Computed values

InSiSe3 (space group P-31m) was studied in HSE, where its calculated band gap equals 1.64 eV.
Within HSE06 with spin-orbit coupling, CuAu-I ordered InGaAs2 (space group P-4m2) is found to have a calculated band gap of 0.58 eV. Measurements on Ga0.5In0.5As (alloy) find a band gap of 0.8 eV (polycrystal, 100 K, direct, n = 5e16 to 2.5e18 cm-3, photoconductivity).
Within HSEsol, CsKLiCuTe2 (space group P-4m2) is found to have a calculated band gap of 1.95 eV.
lutetium vanadate (space group P21/c) (no spin) was studied in r²SCAN, where its calculated band gap equals 3.54 eV. In experiments on LuVO4 (I41/amd), the band gap is 3.79 eV (normal-incidence reflectance maximum).